| Crystal | Space group | Case | Functional | Atomic volume [A^3/atom] | experimental value |
|---|---|---|---|---|---|
| 33R-SiC | R3m | -2.4% biaxial strain in the (10-10) plane | Vashishta (force field) | 10 | unstrained SiC (P3m1): volume 10.34 Å³/atom (diffraction) |
| BaMgBiTaO6 | F-43m | - | MACE-MPA-0 (machine-learned potential) | 13 | - |
| W3Au | Pm-3n | under uniaxial strain of +0.8% in the [111] direction | EAM (force field) | 17 | - |
| MgCdZn2S4 | R3m | -1.5% biaxial strain in the (0001) plane | PBEsol | 21 | - |
| NbNi2Cu3Al2 | P3m1 | - | r²SCAN | 13 | - |
| Cd2Fe3Ge | R-3m | - | PET-OMat-S (machine-learned potential) | 15 | - |
| SrAuBi | P63/mmc | - | PET-OMAD-S (machine-learned potential) | 29 | volume 28.80 Å³/atom (diffraction) |
| Rb2KAs | P63/mmc | +0.5% biaxial strain in the (0001) plane | r²SCAN | 41 | - |
| ordered Hg0.2Zn0.8S0.6Se0.4 | Imm2 | ε_biax = -2.4% in the (100) plane | PBEsol | 21 | - |
| Au2SnBi | Pmmn | - | PBEsol | 24 | - |
| Pd | Im-3m | - | GFN1-xTB (tight binding) | 16 | Pd (Fm-3m): volume 14.75 Å³/atom (diffraction) |
| ordered AgIn0.5Ga0.5Se2 | P-3m1 | - | PBEsol | 25 | - |